Calculated properties

Q: What does r2SCAN meta-GGA give for Ni3PdGeSi3 [R3, No. 146]?
A: The lattice constant a is 6.458 Å, the lattice constant c is 8.205 Å, the density is 7.385 g/cm³ and the mean distance to the nearest neighbour is 2.383 Å.

Q: What does PET-MAD-S 1.6 (machine-learned potential) give for La2NTeF [C2/m, No. 12]?
A: The lowest optical phonon at the zone centre (negative if imaginary) is 53.26 cm⁻¹.

As measured, ZnP2 (P43212) has a band gap of 2.1 eV (single crystal, indirect gap).
Task: estimate the HLE17 result for ZnP2 [Pna21, No. 33].
Answer: calculated band gap 2.21 eV

Task: estimate the r2SCAN meta-GGA result for Co6IrMo [P4/mmm, No. 123].
Answer: calculated band gap 0.00 eV

Task: estimate the MEAM (force field) result for Ni7Pt5 [C222, No. 21] (remark: without LO-TO splitting).
Answer: highest zone-center phonon 257 cm⁻¹

In the lab, Ga2O3 (C2/m) shows a band gap of 4.7 eV (approximate value).
Task: estimate the PBE0@PBE result for post-perovskite Ga2O3.
Answer: calculated band gap 3.83 eV

Task: estimate the GGA-PBEsol result for AuV8 [I4/mmm, No. 139] (uniaxial strain ε = +2% along [001]).
Answer: volume 13.5 Å³ per atom

Q: What does HSEsol give for CaZrSiGeO7 [P1] (-1.6% biaxial strain in the (001) plane)?
A: The calculated smallest direct gap is 6.424 eV.

Q: What does DFT-LDA give for LiGe2 [R-3m, No. 166] (uniaxial strain ε = +3% along [0001])?
A: The volume is 18.9 Å³ per atom.

Task: estimate the r2SCAN meta-GGA result for SnFeSc3 [Pm-3m, No. 221].
Answer: formation energy -0.10 eV per atom

Q: What does PET-MAD-S 1.6 (machine-learned potential) give for Ti2GaAl3 [R-3m]?
A: The volume is 15.5 Å³ per atom.

Measurements on unstrained C16H8Br8GaS4Se8 (C2/c) find a volume of 19.03 Å³/atom (293 K, diffraction).
Task: estimate the rVV10 result for C16H8Br8GaS4Se8 [C2/c, No. 15] (uniaxial strain ε = +1% along [001]).
Answer: volume 18.8 Å³ per atom

Task: estimate the r2SCAN+rVV10 result for Ga2Fe2O5 [P-3m1, No. 164] (ferromagnetic order).
Answer: volume 10.8 Å³ per atom

Q: What does r2SCAN meta-GGA give for Pt7GeSi6 [P4/mmm, No. 123]?
A: The density of states within about 0.4 eV of the Fermi level is 0.342 states/eV per atom.

Task: estimate the revM06 result for Zn2Cd3MgS6 [P3m1, No. 156] (-3% equibiaxial strain in (11-20)).
Answer: calculated band gap 3.98 eV

Q: What does GGA-PBEsol give for BiCaSe2F [P4/nmm, No. 129]?
A: The extinction coefficient at 193 nm is 1.745.

Task: estimate the PBEsol+D3(BJ) result for ordered Cd0.25Hg0.75S [R3m, No. 160] (uniaxial strain ε = +1.6% along [1-100]).
Answer: volume 24.8 Å³ per atom

In the lab, Hf0.5Ti0.5O2 (orthorhombic, Pbcn) shows an optical gap of 3.42 eV (film, annealed, indirect allowed transition, XPS Hf:Ti 0.38:0.62, optical absorption).
Task: estimate the DFT-LDA result for ordered Hf0.5Ti0.5O2 [P-4m2, No. 115] (with the lattice vectors of HfSnO4).
Answer: calculated band gap 2.18 eV

Q: What does r2SCAN meta-GGA give for MnZr5Sb3 [P63/mcm, No. 193] (nonmagnetic calculation)?
A: The lattice constant a is 8.645 Å, the lattice constant c is 5.794 Å, the density is 7.760 g/cm³ and the mean distance to the nearest neighbour is 2.791 Å.

Task: estimate the MACE-MPA-0 (machine-learned potential) result for Fe3Co13 [Amm2, No. 38].
Answer: shear modulus (Hill average) 67.19 GPa, Young's modulus (Hill average) 177.2 GPa, Poisson's ratio (Hill average) 0.319, longitudinal speed of sound in a polycrystal 5.392 km/s, transverse speed of sound in a polycrystal 2.782 km/s and elastic Debye temperature 414.9 K

Q: What does HSE06+D3(BJ) give for PtNbHfS6 [P3m1, No. 156] (-3% equibiaxial strain in (0001))?
A: The density of states within about 0.2 eV of the Fermi level is 0.170 states/eV per atom.

Q: What does r2SCAN meta-GGA give for Ti8N [P42/mnm, No. 136]?
A: The lowest optical phonon at the zone centre (negative if imaginary) is -67.94 cm⁻¹.

Q: What does HSE06 hybrid DFT give for Zn6Zr3HfSc2 [I4mm, No. 107] (-2% equibiaxial strain in (001))?
A: The calculated band gap is 0.00 eV.

Q: What does GGA-PBEsol give for Hg3SSe2 [P3m1, No. 156] (uniaxial strain ε = -1% along [0001])?
A: The volume is 27.7 Å³ per atom.

Task: estimate the r2SCAN meta-GGA result for Cu3AuSn6 [R-3m].
Answer: lattice constant a 4.400 Å, lattice constant c 38.45 Å, density 8.498 g/cm³, mean distance to the nearest neighbour 2.723 Å, shortest distance from Au to its first shell of neighbours 2.645 Å and longest distance from Au to its first shell of neighbours 2.886 Å

Q: What does PET-OMat-S (machine-learned potential) give for HgCd2MgS4 [P3m1, No. 156]?
A: The shear modulus (Hill average) is 17.52 GPa, the Young's modulus (Hill average) is 47.30 GPa, the elastic constant C11 is 76.82 GPa, the elastic constant C12 is 43.75 GPa, the elastic constant C13 is 37.03 GPa and the elastic constant C33 is 83.68 GPa.

Q: What does r2SCAN meta-GGA give for LiAs3O8 [C2/m, No. 12] (-3% equibiaxial strain in (001))?
A: The mean in-plane stress, positive in tension is -8.327 GPa.

Q: What does r2SCAN meta-GGA give for AgAuCaO2 [C2/c]?
A: The calculated smallest direct gap is 1.713 eV.

Task: estimate the PET-MAD-S 1.6 (machine-learned potential) result for Sn2HgSr [Cmcm, No. 63].
Answer: lowest optical phonon at the zone centre (negative if imaginary) -32.99 cm⁻¹

Task: estimate the r2SCAN meta-GGA result for La2Sn2O5Se2 [I4/mmm].
Answer: onset of strong absorption (10 per μm) 2.571 eV, reflectance at 589 nm 20.48 %, refractive index at 589 nm 2.613, refractive index at 193 nm 2.265 and extinction coefficient at 193 nm 1.405

Q: What does PBEsol+SOC give for Mn2GeCl6 [P-31m, No. 162]?
A: The magnetic moment is 1.11 μB per atom.

As measured, unstrained In2Ge2O7 (C2/m) has a volume of 12.73 Å³/atom (300 K, diffraction).
Task: estimate the GGA-PBEsol result for In2Ge2O7 [Fd-3m] (-0.75% biaxial strain in the (111) plane).
Answer: volume 10.5 Å³ per atom